{"compound": "VNbO5", "space_group": "No. 8", "system": "+6.75% shear deformation between [010] and [100]", "method": "PBE+U", "average electron effective mass [mₑ]": 1.47}
{"compound": "GaInNAs", "space_group": "No. 160", "method": "DFT-PBE", "remark": "doubtful: the k-mesh, or the interpolation on it, may be too coarse", "electronic density of states near the Fermi level (within about 0.2 eV) [states/eV per atom]": 0.109}
{"compound": "BiTiCa2O6", "space_group": "No. 225", "method": "SevenNet-0 (machine-learned potential)", "remark": "without LO-TO splitting", "highest optical phonon frequency at Γ [cm-1]": 764}
{"compound": "VNbTa2C3", "space_group": "No. 160", "system": "at a pressure of 5 GPa", "method": "DFT-PBEsol", "cell length a [Å]": 3.062, "c lattice constant [Å]": 29.43, "crystallographic density D_x [g/cm3]": 11.29, "average nearest-neighbour interatomic distance [Å]": 2.131, "distance from vanadium to the closest atom in its first coordination shell [Å]": 2.017, "distance from V to its farthest first-shell neighbor [Å]": 2.017}
{"compound": "HfSi2O6", "space_group": "No. 21", "system": "under uniaxial strain of +1% in the [010] direction", "method": "DFT-PBE", "ΔE vs. the undeformed cell [meV atom⁻¹]": 0.409, "σ (uniaxial, tension positive) [GPa]": 0.789}
{"compound": "ZnMgSeTe", "space_group": "No. 25", "system": "+0.5% (001) biaxial strain", "method": "DFT-HSE06", "calculated minimum direct band gap [eV]": 2.234}
{"compound": "MnCrAs2", "space_group": "No. 26", "method": "MACE-MPA-0 (machine-learned potential)", "V/N [Å³ per atom]": 15.0}
{"compound": "TiPbN2", "space_group": "No. 166", "system": "at a pressure of 6 GPa", "method": "DFT-PBE", "dilatation ΔV/V [%]": -3.513}
{"compound": "BiAlPb2O6", "space_group": "No. 225", "method": "DFT-r2SCAN", "cell length a [Å]": 7.999, "crystallographic density D_x [g/cm3]": 9.686, "average nearest-neighbour interatomic distance [Å]": 2.114, "distance from lead to the closest atom in its first coordination shell [Å]": 2.829, "distance from Pb to its farthest first-shell neighbor [Å]": 2.829}
{"compound": "NbZr3N4", "space_group": "No. 221", "method": "SevenNet-l3i5 (machine-learned potential)", "V/N [Å³ per atom]": 12.0}
{"compound": "NbCrSe2O10", "space_group": "No. 75", "method": "DFT-PBE", "electronic density of states near the Fermi level (within about 0.4 eV) [states/eV per atom]": 0.268, "spin polarization near the Fermi level [%]": 16.89, "largest single-site spin moment (m_max) [μB]": 1.807}
{"compound": "rutile MgF2", "space_group": "No. 136", "system": "under uniaxial strain of -0.8% in the [110] direction", "method": "DFT-PBE", "cell length a [Å]": 4.665, "c lattice constant [Å]": 3.092, "crystallographic density D_x [g/cm3]": 3.075, "average nearest-neighbour interatomic distance [Å]": 2.002, "distance from magnesium to the closest atom in its first coordination shell [Å]": 1.994, "distance from Mg to its farthest first-shell neighbor [Å]": 2.022, "measured": "unstrained MgF2 (rutile, P42/mnm): a = 4.623, c = 3.052 Å (single crystal, 298 K, single-crystal X-ray diffraction); unstrained MgF2 (sellaite, P42/mnm): density 3.18 g/cm³"}
{"compound": "ZnCd2MgO4", "space_group": "No. 156", "method": "DFT-r2SCAN", "hole effective mass (harmonic mean over directions) [mₑ]": 0.549}
{"compound": "MgZnF4", "space_group": "P-421m", "system": "+2% biaxial strain in the (001) plane", "method": "DFT-PBE", "cell length a [Å]": 4.842, "c lattice constant [Å]": 6.177, "crystallographic density D_x [g/cm3]": 3.800, "average nearest-neighbour interatomic distance [Å]": 2.029, "distance from magnesium to the closest atom in its first coordination shell [Å]": 2.021, "distance from Mg to its farthest first-shell neighbor [Å]": 2.070}
{"compound": "VO2", "system": "two-dimensional structure, lattice fixed to that of NbO2", "method": "DFT-PBEsol", "electronic density of states near the Fermi level (within about 0.2 eV) [states/eV per atom]": 0.483, "spin polarization near the Fermi level [%]": -52.96, "largest single-site spin moment (m_max) [μB]": 0.585}
{"compound": "VWS3Se", "space_group": "No. 156", "system": "+0.8% (0001) biaxial strain", "method": "PBE+D3(BJ)", "ε_zz (z normal to the (0001) plane) [%]": -0.283}
{"compound": "ordered GaSe0.625S0.375", "space_group": "No. 8", "system": "-3.6% equibiaxial strain in (100), other strain components zero", "method": "optB88-vdW", "calculated energy band gap [eV]": 1.63}
{"compound": "Mo2Zr3N5", "space_group": "No. 166", "system": "-0.5% (0001) biaxial strain", "method": "optB88-vdW", "electronic density of states near the Fermi level (within about 0.2 eV) [states/eV per atom]": 0.479}
{"compound": "SnGe2Si3N8", "space_group": "No. 6", "system": "-3% [100] uniaxial strain, lateral dimensions fixed", "method": "DFT-PBE", "calculated energy band gap [eV]": 2.81}
{"compound": "Ti3Zr4HfSi8", "space_group": "No. 6", "system": "+1.5% (001) biaxial strain", "method": "WC", "calculated energy band gap [eV]": 0.00}
{"compound": "RuNi", "space_group": "No. 166", "method": "PET-OMat-S (machine-learned potential)", "ΔE_f [eV atom⁻¹]": 0.17}
{"compound": "RuMo3Si8", "space_group": "Cmmm", "system": "-2% uniaxial strain along [010]", "method": "DFT-PBEsol", "distance from Si to its farthest first-shell neighbor [Å]": 2.569, "average lateral strain [%]": 0.600}
{"compound": "GeSe", "system": "two-dimensional structure", "method": "HSE06@PBE", "EA [eV]": 3.14}
{"compound": "Ca2AsCl", "space_group": "No. 156", "system": "+3% (0001) biaxial strain", "method": "DFT-r2SCAN", "calculated energy band gap [eV]": 2.25}
{"compound": "TaOS", "space_group": "No. 31", "method": "DFT-PBEsol", "ΔE_f [eV atom⁻¹]": -1.68}
{"compound": "Al5InN6", "space_group": "No. 156", "system": "at a pressure of 10 GPa", "method": "DFT-PBEsol", "remark": "without LO-TO splitting", "highest optical phonon frequency at Γ [cm-1]": 883}
{"compound": "Sb2Sc2Se3Te3", "space_group": "No. 6", "method": "PBE+D3(BJ)", "ΔE_f [eV atom⁻¹]": -0.73}
{"compound": "ZnSrO2", "space_group": "No. 156", "system": "at a pressure of 0.5 GPa", "method": "GLLB-SC", "calculated energy band gap [eV]": 3.33, "measured": "ZnSrO2 (Pnma): band gap 3.95 eV (nanostructure, optical absorption edge)"}
{"compound": "NbVS4", "space_group": "No. 65", "method": "DFT (LDA)", "electronic density of states near the Fermi level (within about 0.2 eV) [states/eV per atom]": 0.632}
{"compound": "InPt2YP", "space_group": "No. 129", "method": "LAK", "calculated energy band gap [eV]": 0.00}
{"compound": "CsScMo2O8", "space_group": "P-3m1", "method": "DFT-PBE", "lowest ω_opt(Γ) (< 0 if imaginary) [cm-1]": 36.33}
{"compound": "Sn8ZnNi", "space_group": "No. 21", "system": "+1.5% (100) biaxial strain", "method": "DFT-PBE", "cell length a [Å]": 6.390, "lattice constant b [Å]": 12.06, "c lattice constant [Å]": 6.575, "crystallographic density D_x [g/cm3]": 7.040, "average nearest-neighbour interatomic distance [Å]": 2.769, "distance from zinc to the closest atom in its first coordination shell [Å]": 2.917}